Calculated properties

PBE predicts that ZrVMoSi6 [P2] has a volume of 14 Å³/atom. PBE predicts that O6 Pb2 Ru1 Sn1 [No. 123] has a spin polarisation near the Fermi level of 6.75 %. r2SCAN gives ordered Hf0.5Ti0.5O2 [No. 26] (ε_biax = +1.5% in the (100) plane, all other strains zero) a lowest optical phonon at the zone centre (negative if imaginary) of 29.42 cm⁻¹, a mean electronic relative permittivity of 3.431 and a long-wavelength refractive index (mean over directions) of 1.852. Experiment gives Hf0.5Ti0.5O2 (orthorhombic, Pbcn) a refractive index of 2.2 (film, at 550 nm, annealed, XPS Hf:Ti 0.38:0.62). PBEsol gives Cs2NaYCl6 [Fm-3m] a computed band gap of 5.0 eV. PBE gives Au3 Rb1 Se2 [No. 164] (uniaxial strain ∥ [0001]: -0.75%) a lattice constant a of 6.298 Å, a lattice constant c of 5.593 Å, a density of 7.211 g/cm³, a mean distance to the nearest neighbour of 2.695 Å, a shortest distance from Se to its first shell of neighbours of 2.473 Å and a longest distance from Se to its first shell of neighbours of 2.473 Å. As measured, unstrained Au3 Rb1 Se2 (P-3m1) has a = 6.112 Å (single crystal, single-crystal diffraction). PBE predicts that C3 Nb2 Ta1 [No. 71] (shear strain of +4.5% between the [010] and [100] directions) has a density of states within about 0.2 eV of the Fermi level of 0.339 states/eV per atom, an energy relative to the unstrained cell of 11.85 meV/atom and a shear stress of 7.643 GPa. r2SCAN gives cubic CdF2 a static permittivity of 8. Experimentally, it has a static permittivity of 8.33 (fluorite, 298 K). MACE-MPA-0 (machine-learned potential) predicts that H1 Mo1 Ti1 [No. 8] has a bulk modulus of 186 GPa. PBE+D3 predicts that AlSbO4 [P3121] (+3% biaxial strain in the (0001) plane, other dimensions held) has a computed smallest direct gap of 2.377 eV. TPSS predicts that a freestanding sheet of Al1 Cd1 In1 Se4 has an electron affinity of 4.4 eV. PET-MAD-S 1.6+D3(BJ) (machine-learned potential) gives Pb1 Se4 Si1 Zn1 [No. 82] a volume of 28 Å³/atom. LDA predicts that ordered PbS0.8Se0.2 [No. 139] (pressure: 1.5 GPa) has a volume of 25 Å³/atom. MACE-MPA-0 (machine-learned potential) predicts that Fe1 Ni1 Pd1 Pt1 [No. 47] (uniaxial strain ∥ [010]: +2%) has a volume of 14 Å³/atom. RPBE gives Cd2 Mg2 S3 Se1 [No. 65] (remark: doubtful: it includes the strain energy of another functional's geometry) an energy of formation of -0.8 eV/atom. r2SCAN predicts that Pb3 Se1 Te4 Zn2 [No. 12] has a lattice constant a of 16.84 Å, a lattice constant b of 4.445 Å, a lattice constant c of 11.15 Å, a density of 6.898 g/cm³, a mean distance to the nearest neighbour of 2.732 Å and a β of the conventional cell of 129.3 °. PET-OMAD-S (machine-learned potential) gives famatinite (Cu3SbS4) (-1% (001) biaxial strain) an energy relative to the unstrained cell of 0.788 meV/atom and a mean in-plane stress, positive in tension of -0.666 GPa.